Calculated properties

[rev-vdW-DF2] Bi₄Ge₃O₁₂ (I4/mmm), +1.5% uniaxial deformation along [110]: 50th-percentile optical transition energy = 6.118 eV, elastic strain energy = 1.699 meV/atom, σ (uniaxial, tension positive) = 3.116 GPa
[OFR2] ZrTi₅N₈ (Cmmm), using the ZrTi₅O₈ cell parameters: DOS near E_F (about ±0.4 eV) = 0.318 states/eV per atom
[r2SCAN+D3(BJ)-ATM] SrSb₄O₆Br₂ (I4/mmm), (001) in-plane biaxial strain of -0.75%: volume per atom = 17.8 Å^3/atom
[rev-vdW-DF2] Ge₃Bi₂Se₃Te₃ (R3m): DOS near E_F (about ±0.4 eV) = 0.178 states/eV per atom
[DFT (PBEsol)] Mo2IrNiSi2 (F-43m), at 8 GPa: calculated band gap = 0.00 eV
[Stillinger-Weber (force field)] CdHg₅SSe₅ (P3m1): elastic constant C44 = 19.22 GPa, Poisson's ratio ν_H in the Hill approximation = 0.323, polycrystalline longitudinal sound velocity = 3.258 km s⁻¹, polycrystalline transverse sound velocity = 1.667 km s⁻¹, Debye temperature from elastic constants = 184.1 K
[DFT (r2SCAN)] YRu₂Cd₃ (P6/mmm), at a pressure of 5 GPa: cell parameter a = 5.382 Å, c-axis length = 4.571 Å, density = 9.099 g/cm^3, average nearest-neighbor distance = 2.784 Å, shortest Y–X distance (X in the first shell) = 3.107 Å, longest Y–neighbour distance in the first coordination sphere = 3.107 Å
[DFT (PBEsol)] Pb4Zn4Se7Te (P3m1): formation energy from the elements = -0.41 eV per atom
[mBEEF] Mn₂Fe₃Al₄ (P3̄m1), at a pressure of 8 GPa (remark: doubtful): calculated band gap = 0.00 eV
[DFT (PBEsol)] MgGeIn₂Sb₂O₈ (Cm), using the MgGeAl₂In₂O₈ cell parameters: hole eff. mass (directional harmonic avg.) = 1.702 m_0
[rVV10] C4H6AuF6N2P (Pa-3): cell parameter a = 9.707 Å, density = 3.079 g/cm^3, average nearest-neighbor distance = 1.345 Å, shortest P–X distance (X in the first shell) = 1.647 Å, longest P–neighbour distance in the first coordination sphere = 1.647 Å; vs observed: a = 9.81 Å (90 K, diffraction)
[HSE06+D3(BJ)] NbMo₃Se₆Te₂ (P3m1), at a pressure of 4 GPa: DOS near E_F (about ±0.4 eV) = 0.218 states/eV per atom
[PET-OMAD-S (machine-learned potential)] Li2AlGaSe2Te2 (P1) (remark: without LO-TO splitting): highest phonon wavenumber at q = 0 (without LO–TO splitting) = 444 cm⁻¹
[BEEF-vdW] La₆Sn₃O₂ (I4/mmm), (001) in-plane biaxial strain of +0.8%: DOS near E_F (about ±0.4 eV) = 0.639 states/eV per atom, elastic strain energy = 1.265 meV/atom, avg. in-plane stress (+ = tension) = 0.856 GPa
[rev-vdW-DF2] CrS₂ (I4̄2d): calculated band gap = 0.00 eV
[TM] Cs₄Au₂AsP (Amm2): formation energy from the elements = -0.46 eV per atom
[r2SCAN+D3(BJ)] Hf₃S₅Se (Cm): calculated band gap = 1.25 eV; vs observed: Hf3S5Se (alloy, P-3m1): band gap = 1.73 eV (300 K, optical absorption edge)
[PBEsol+D3(BJ)] C₃H₉ClPb (P2₁/m) (remark: doubtful: it includes the strain energy of another functional's geometry): formation energy from the elements = -0.14 eV per atom
[PET-MAD-S 1.6 (machine-learned potential)] Hf2NbVN4 (P-1), P-1 order with 60% unlike pairs: formation energy from the elements = -1.58 eV per atom
[DFT (r2SCAN)] Sc₄Zr₂Al₂SiC (I4/mmm), -3.6% strain along [100], no Poisson relaxation: DOS near E_F (about ±0.2 eV) = 0.440 states/eV per atom, elastic strain energy = 14.90 meV/atom, σ (uniaxial, tension positive) = -6.498 GPa
[DFT (PBEsol)] MgMoF₆ (Fm3̄m): net magnetic moment μ = 0.25 Bohr magnetons per atom
[PET-OMat-S (machine-learned potential)] CaNbO₂ (R3̄m): volume per atom = 12.0 Å^3/atom
[MACE-MPA-0 (machine-learned potential)] LaPd2P (Cmmm): formation energy from the elements = -1.00 eV per atom
[hybrid DFT (HSE06)] Mg₂Pb₃SnS₆ (P3m1) (remark: doubtful): calculated smallest valence-to-conduction band gap at the same k-point = 0.904 eV